DFT results

| crystal | symmetry | system | lab value | method | remark | cell volume per atom [Å³ per atom] |
|---|---|---|---|---|---|---|
| tetragonal molybdenum digermanide | - | (100) in-plane biaxial strain of +2.4% | unstrained MoGe2 (Pnma): volume = 15.65 Å³/atom (diffraction) | WC | - | 15.4 |
| YAgPo2 | P4/mmm | - | - | DFT (r2SCAN) | - | 31.0 |
| orthorhombic-I zirconium oxide | Pbca | (001) in-plane biaxial strain of +0.8% | unstrained ZrO2 (P21/c): volume = 11.70 Å³/atom (diffraction) | DFT (PBEsol) | - | 11.3 |
| yttrium nickel germanide (Y3Ni4Ge4) | Immm | - | - | DFT (PBEsol) | - | 16.3 |
| Ga5InBSb7 | R3m | - | - | PET-OMAD-S (machine-learned potential) | - | 27.7 |
| Sn2CdPbTeSe3 | C2 | - | - | DFT (PBEsol) | - | 27.1 |
| coesite (SiO2) | C2/c | -1.6% uniaxial strain along [001] | unstrained SiO2 (C2/c): volume = 11.45 Å³/atom (diffraction) | hybrid DFT (HSE06) | - | 11.5 |
| ZrCuAl intermetallic | Imma | -1.5% [010] uniaxial strain | - | EAM (force field) | - | 16.4 |
| hafnium vanadium lead carbide (HfV3Pb2C2) | P3m1 | - | - | DFT (PBEsol) | - | 14.8 |
| indium gallium aluminum antimonide (InGa2AlSb4) | Ama2 | - | - | DFT (PBEsol) | - | 30.3 |
| ScCdPS | R3m | - | - | DFT (LDA) | - | 24.1 |
| scandium silver silicide (Sc5Ag4Si) | P4/mmm | - | - | DFT (PBEsol) | - | 19.0 |
| UBiTe | P4/nmm | +3% biaxial strain in the (001) plane | - | rVV10 | - | 32.9 |
| HfSnO4 | P-4m2 | at 3 GPa | - | DFT (PBEsol) | - | 11.0 |
| LiCrTe2 | P-3m1 | - | - | PET-OMat-S (machine-learned potential) | - | 23.3 |
| AlNi intermetallic | C2/m | (001) in-plane biaxial strain of +1.5% | unstrained AlNi (Pm-3m): volume = 11.96 Å³/atom (diffraction) | MEAM (force field) | doubtful: it relaxed to a cell whose proportions differ from the given one's by over 8% | 13.3 |
| IrFeZn6 intermetallic | Pmm2 | - | - | optPBE-vdW | not the ground state | 14.1 |
| ZrTaNb intermetallic | P3m1 | - | - | TM | - | 19.2 |
| Fr2NiH4 | I4/mmm | at 1.5 GPa | - | DFT (PBEsol) | - | 20.9 |
| copper tin oxide (CuSn3O4) | P4mm | - | - | r²SCAN+rVV10 | - | 16.2 |
| CoAg | R-3m | +1.6% biaxial strain in the (0001) plane | - | SevenNet-0 (machine-learned potential) | - | 14.9 |
| TeAs2 | P-3m1 | at 1 GPa | - | rev-vdW-DF2 | - | 24.5 |
| MnFe2Si | Fm-3m | - | volume = 10.92 Å³/atom (diffraction) | DFT (PBEsol) | - | 10.5 |
| vanadium nickel ruthenium silicide (V2NiRu7Si6) | Fmm2 | (001) in-plane biaxial strain of -1.5% | - | DFT (r2SCAN) | - | 12.3 |